According to r2SCAN, CsGeSbI₆ (space group P312) has a volume of 50.6 Å^3/atom.
According to PET-OMat-S (machine-learned potential), Al₅CuCo (space group R3m) has a volume of 14.5 Å^3/atom.
According to Stillinger-Weber (force field), CdHg3Te4 (space group Pmn21) (-2.25% biaxial strain in the (001) plane) has a volume of 32.9 Å^3/atom.
At the PBEsol level, Fe3Co3PdNi5 (space group Pmm2) (at 4 GPa) shows a volume of 10.9 Å^3/atom.
According to PBEsol, Ag₄PdCa₅ (space group P4/mmm) has a volume of 23.5 Å^3/atom.
At the r2SCAN level, In₂Lu (space group P6/mmm) shows a volume of 24.2 Å^3/atom.
According to PBEsol, ordered Ge₂.₅Si₂.₅C (space group Cm) (+1.6% uniaxial deformation along [010]) has a volume of 17.7 Å^3/atom.
At the EAM (force field) level, Au ((111) biaxial strain, ε = -1.5%) shows a volume of 16.8 Å^3/atom. In experiments on unstrained Au (Fm-3m), the volume is 16.96 Å³/atom (diffraction).